## Ag3Na2KP2 (R-3m)
r²SCAN results
VB1–VB2 splitting: 0.00 eV

## C2H10F10N2Np2 (C2/c)
r2SCAN+rVV10 shifted to the HSE06 gap results
n∞: 1.59
ε_inf: 2.53
index of refraction at 589 nm: 1.61
zero-frequency electronic birefringence Δn(0): 0.009
double refraction for 589 nm light: 0.012
V-number: 57

## NbRb3Te3Se (R3m)
r2SCAN+rVV10 results
calculated E_gap: 1.42 eV

## Ba2BiRuO6 (Fm-3m)
r²SCAN results
mean atomic volume: 15.3 Å^3/atom
experimental value: Ba2BiRuO6 (Cmcm): volume = 15.85 Å³/atom (293 K, diffraction)